First-principles data

Task: estimate the DFT-r2SCAN result for tetragonal Sn2Os (I4/mcm) (-3% axial strain in the [100] direction).
Answer: volume per atom 19.5 Å³/atom

Task: estimate the DFT (LDA) result for rhombohedral Si7C5Ge2 (R3m).
Answer: volume per atom 12.8 Å³/atom

Task: estimate the DFT-PBEsol result for MAX-phase GaV2C (under biaxial strain of +2.4% in the (10-10) plane).
Answer: volume per atom 12.0 Å³/atom

Q: What does EAM (force field) give for FeCo2Pt (P4/mmm)?
A: The volume per atom is 11.9 Å³/atom.

Q: What does DFT-r2SCAN give for Li2CaAg2Bi2 (R-3m)?
A: The volume per atom is 23.2 Å³/atom.

Q: What does DFT-PBEsol give for In5GaAs2Sb4 (Cm) (+1% biaxial strain in the (010) plane)?
A: The volume per atom is 31.8 Å³/atom.

Task: estimate the DFT-PBEsol result for tetragonal VBiBa2N4 (P4mm) (P = 16 GPa).
Answer: volume per atom 15.3 Å³/atom

Q: What does DFT-r2SCAN give for Ba6HfTi3O14 (Amm2)?
A: The volume per atom is 14.6 Å³/atom.

Task: estimate the r²SCAN+rVV10 result for triclinic Ga3AlLa4O12 (P-1).
Answer: volume per atom 11.5 Å³/atom

Q: What does PET-OMat-S (machine-learned potential) give for rhombohedral MnCoY2O6 (R-3)?
A: The volume per atom is 11.0 Å³/atom.

Q: What does r²SCAN+D3(BJ) give for monoclinic ZrNbSe2Te2 (C2/m)?
A: The volume per atom is 26.2 Å³/atom.

Q: What does HSE06+D3 give for monoclinic GeI4 (C2/c)?
A: The volume per atom is 48.1 Å³/atom.
In the lab, GeI4 (Pa-3) shows a volume of 42.02 Å³/atom (diffraction).

Q: What does HSE06+D3(BJ) give for Nb2Ta2S7Te (Pm)?
A: The volume per atom is 19.2 Å³/atom.

Q: What does MACE-MPA-0 (machine-learned potential) give for tetragonal FeZrBC (P4/nmm) (remark: not the ground state)?
A: The volume per atom is 10.9 Å³/atom.

Task: estimate the r²SCAN+D3(BJ) result for monoclinic SnMoHfS6 (Cm).
Answer: volume per atom 21.1 Å³/atom

Task: estimate the DFT-PBEsol result for FeB2 (P6/mmm).
Answer: volume per atom 7.1 Å³/atom
In experiments on it, the volume is 8.12 Å³/atom (diffraction).